Calculated properties

tetragonal Y4ZrAl5 [P4/mmm, No. 123] by r²SCAN => slope of ln(magnetic moment) vs. ln(volume) 0.73, modulus of hydrostatic compression 70.5 GPa
tetragonal Ca5Zn3 [I4/mcm, No. 140] by r²SCAN => slope of ln(magnetic moment) vs. ln(volume) -0.80, modulus of hydrostatic compression 29.1 GPa
tetragonal Ti5MnAl2 [I4/mmm, No. 139] by r²SCAN => slope of ln(magnetic moment) vs. ln(volume) 5.17, modulus of hydrostatic compression 98.1 GPa
orthorhombic La2CoPtGe4 [Amm2, No. 38] by r²SCAN => slope of ln(magnetic moment) vs. ln(volume) 6.66, modulus of hydrostatic compression 95.4 GPa
monoclinic Sr8ZnSn2 [C2/m, No. 12] by r²SCAN => slope of ln(magnetic moment) vs. ln(volume) 0.05, modulus of hydrostatic compression 19.1 GPa
orthorhombic CaY2Mg2 [Cmcm, No. 63] by r²SCAN => slope of ln(magnetic moment) vs. ln(volume) 0.33, modulus of hydrostatic compression 35.5 GPa
Rh2MnSb [I4/mmm] by r²SCAN => slope of ln(magnetic moment) vs. ln(volume) 0.32, modulus of hydrostatic compression 183 GPa
tetragonal TiCoZn [P4mm, No. 99] by r²SCAN => slope of ln(magnetic moment) vs. ln(volume) 1.56, modulus of hydrostatic compression 132 GPa
tetragonal Mn2FePt9 [P4/mmm, No. 123] by r²SCAN => slope of ln(magnetic moment) vs. ln(volume) 0.40, modulus of hydrostatic compression 235 GPa
orthorhombic YHf2Sn [Cmcm, No. 63] by r²SCAN => slope of ln(magnetic moment) vs. ln(volume) -0.11, modulus of hydrostatic compression 85.0 GPa
monoclinic Sr2Mn(BO3)2 [C2/m, No. 12] by r2SCAN+U => slope of ln(magnetic moment) vs. ln(volume) 0.03, modulus of hydrostatic compression 103 GPa
monoclinic Sc8CoNi2 [C2/m, No. 12] by r²SCAN => slope of ln(magnetic moment) vs. ln(volume) 4.97, modulus of hydrostatic compression 73.5 GPa
ZrVS4 [C2/m] by r2SCAN+rVV10 => slope of ln(magnetic moment) vs. ln(volume) 0.01, modulus of hydrostatic compression 31.3 GPa
MnFePd6 [P4/mmm] by r²SCAN => slope of ln(magnetic moment) vs. ln(volume) 0.18, modulus of hydrostatic compression 174 GPa
orthorhombic CeAuZn [Pnma, No. 62] by r²SCAN => slope of ln(magnetic moment) vs. ln(volume) 0.51, modulus of hydrostatic compression 69.1 GPa
Co7Si [Fm-3m] by r²SCAN => slope of ln(magnetic moment) vs. ln(volume) 0.65, modulus of hydrostatic compression 203 GPa
rock salt CeN by r²SCAN => slope of ln(magnetic moment) vs. ln(volume) 2.62, modulus of hydrostatic compression 123 GPa [experiment: bulk modulus 156 GPa (with its pressure derivative fixed at 4, at room temperature, by x-ray diffraction under pressure, on a powder)]
tetragonal Ce2Re3Si5 [P4/mnc, No. 128] by r²SCAN => slope of ln(magnetic moment) vs. ln(volume) 9.44, modulus of hydrostatic compression 152 GPa
tetragonal TiVGa2 [P4/mmm, No. 123] by r²SCAN => slope of ln(magnetic moment) vs. ln(volume) 2.99, modulus of hydrostatic compression 122 GPa
tetragonal YNi2IrB [P4/mmm, No. 123] by r²SCAN => slope of ln(magnetic moment) vs. ln(volume) 3.19, modulus of hydrostatic compression 176 GPa
tetragonal CaYZnAl [P4mm, No. 99] by r²SCAN => slope of ln(magnetic moment) vs. ln(volume) -0.65, modulus of hydrostatic compression 48.9 GPa
orthorhombic Y3Sc5 [Pmm2, No. 25] by r²SCAN => slope of ln(magnetic moment) vs. ln(volume) 0.52, modulus of hydrostatic compression 48.3 GPa
orthorhombic Sr6Mn3RuO14 [Amm2, No. 38] by r2SCAN+U => slope of ln(magnetic moment) vs. ln(volume) 0.51, modulus of hydrostatic compression 144 GPa
orthorhombic NbV2Ge6 [C222, No. 21] by r²SCAN => slope of ln(magnetic moment) vs. ln(volume) 5.16, modulus of hydrostatic compression 144 GPa